DFT results

When Cr2FeCoO6 in R3 (+1% biaxial strain in the (11-20) plane) is calculated with r²SCAN, the magnetization M is 1.10 Bohr magnetons per atom. We ran GGA-PBE on TiTa2NbRu4 in Cmmm (at 16 GPa) and found that its atomic volume is 14.7 A^3/atom. We ran PBE+D3 on AlBNP in P-6m2, hexagonal (+1.5% equibiaxial strain in (0001), other strain components zero) and found that its E_strain is 11.26 meV per atom and its mean biaxial stress (tension positive) is 7.878 GPa. We ran GGA-PBEsol on Cu3In5 in Pm, monoclinic (-1.5% equibiaxial strain in (001)) and found that its longest Cu–X distance (X = first-shell neighbor) is 3.279 Å and its (001) out-of-plane strain is 1.794 %. When HfNbTi2O8 in P422, tetragonal (-2.4% equibiaxial strain in (100)) is calculated with SevenNet-0 (machine-learned potential) (remark: doubtful: the cells may differ in a second way, such as a distortion that only some of them made, so their differences needn't come from the stated change), the E_strain is 6.917 meV per atom and the mean biaxial stress (tension positive) is -7.586 GPa. We ran PET-OMat-S (machine-learned potential) on CuBeP in P4/nmm (remark: without LO-TO splitting) and found that its maximum zone-center phonon frequency (no LO-TO splitting) is 532 cm-1. We ran SevenNet-0 (machine-learned potential) on CdSnSeTe in Ima2 and found that its atomic volume is 29.8 A^3/atom. When GeSi2N4 in Cc, monoclinic is calculated with GFN1-xTB (tight binding), the atomic volume is 10.9 A^3/atom. When NaH in Fm-3m (-1.5% biaxial strain in the (001) plane) is calculated with HSE06@PBE, the calculated energy band gap is 4.88 eV. We ran GGA-PBEsol on BaSrHf2O6 in P4/mmm, tetragonal (+0.8% equibiaxial strain in (001)) and found that its calculated energy band gap is 3.60 eV. When unstrained Ba2ZrTiO6 (alloy, Pm-3m) is measured, the band gap is 3.3 eV (diffuse reflectance). When Ba2ZrTiO6 in P4/mmm (-1.2% uniaxial strain along [110]) is calculated with HSE06, the calculated energy band gap is 3.19 eV. We ran r²SCAN on CdCoO2 in P-4m2 (remark: not the ground state; doubtful: it includes the strain energy of another functional's geometry) and found that its ΔE_f is -1.11 eV atom⁻¹. When La2AlNiO6 in P4/mmm (-0.5% biaxial strain in the (001) plane) is calculated with r²SCAN, the density of states within about 0.2 eV of the Fermi energy is 0.115 states/eV per atom and the spin polarisation near the Fermi level is -4.99 %. We ran GGA-PBEsol on ZrTiCo2P2 in P-4m2, tetragonal and found that its lowest zone-center optical phonon frequency (negative if imaginary) is 166.8 cm-1, its one-third of the trace of the high-frequency dielectric tensor is 18.07 and its n_∞ (orientational average) is 4.251. We ran GGA-PBEsol on GeSiC2 in P3m1, trigonal and found that its density is 4.664 g/cm³, its average nearest-neighbor distance is 1.914 Å, its a-axis lattice constant is 3.151 Å, its cell parameter along the c axis is 10.33 Å and its ⟨d⟩ from the Ge site to its 4 NNs is 1.954 Å. When double perovskite Ba2YBiO6 (at the lattice parameters of Ba2YNbO6) is calculated with GGA-PBE, the low-frequency dielectric constant is 33.8.